{"compound": "La2Cu2GeAl", "space_group": "P-6m2", "method": "PET-OMat-S (machine-learned potential)", "G_Hill [GPa]": 22.44, "Hill-averaged Young's modulus [GPa]": 60.49, "C11 [GPa]": 105.0, "C12 [GPa]": 58.65, "C13 [GPa]": 51.94, "C33 [GPa]": 74.19}
{"compound": "CoNi3Cu2", "space_group": "P2/m", "method": "PBEsol", "remark": "without LO-TO splitting", "maximum zone-center phonon frequency (no LO-TO splitting) [cm-1]": 295}
{"compound": "RuMo5Al2", "space_group": "P-4m2", "method": "SevenNet-0 (machine-learned potential)", "C44 [GPa]": 56.74, "ν_VRH": 0.357, "longitudinal acoustic velocity (polycrystalline average) [km s⁻¹]": 6.297, "transverse acoustic velocity vT in polycrystalline form [km s⁻¹]": 2.966, "Debye temperature ΘD from the average sound velocity [K]": 400.5}
{"compound": "CsS", "space_group": "Immm", "method": "HSE06", "theoretical minimum direct band gap [eV]": 2.947}
{"compound": "AsP3O4F4", "space_group": "P1", "method": "HSE06+D3(BJ)", "remark": "doubtful: it relaxed to a cell whose proportions differ from the given one's by over 8%", "theoretical bandgap [eV]": 5.2}
{"compound": "Nb2Zn", "space_group": "P4/nmm", "method": "MS-PBEl", "atomic volume [A^3/atom]": 17}
{"compound": "D022 TiAl3", "method": "PBEsol", "C13 [GPa]": 48.95, "C33 [GPa]": 227.2, "C44 [GPa]": 98.11, "ν_VRH": 0.176, "longitudinal acoustic velocity (polycrystalline average) [km s⁻¹]": 8.263, "transverse acoustic velocity vT in polycrystalline form [km s⁻¹]": 5.179, "measured": "C13 45.5 GPa (tetragonal, single crystal), C33 217.5 GPa (tetragonal, single crystal), C44 92 GPa (tetragonal, single crystal), Poisson's ratio 0.196 (ultrasonic pulse echo)"}
{"compound": "ScAl2Si", "space_group": "Cmcm", "method": "PET-MAD-S 1.6 (machine-learned potential)", "bulk elastic modulus [GPa]": 90}
{"compound": "BaCaBiF", "space_group": "P4/nmm", "method": "BEEF-vdW", "theoretical bandgap [eV]": 1.0}
{"compound": "Cu2Sb-type MnAlGe", "space_group": "P4/nmm", "system": "+2% uniaxial strain along [001]", "method": "r2SCAN+rVV10", "magnetization M [μ_B/atom]": 0.8, "measured": "MnAlGe (P4/nmm): net moment 0.567 μB/atom (extrapolated to 0 K, by magnetisation measurements, on a single crystal)"}
{"compound": "Y2Rh", "space_group": "Fm-3m", "method": "r2SCAN", "theoretical bandgap [eV]": 0.0}
{"compound": "Ca3Al2As4", "space_group": "C2/c", "system": "(010) biaxial strain, ε = +1.2%", "method": "r2SCAN", "lowest ω_opt(Γ) (< 0 if imaginary) [cm-1]": 59.54}